DFT results

Compound  Space group  Method  Result  measured
hcp Re  -  revPBE  volume 15.1 Å³ per atom  volume 14.71 Å³/atom (diffraction)
ZnB12O14(OH)10  P21/c  r²SCANh  formation energy -2.09 eV per atom  -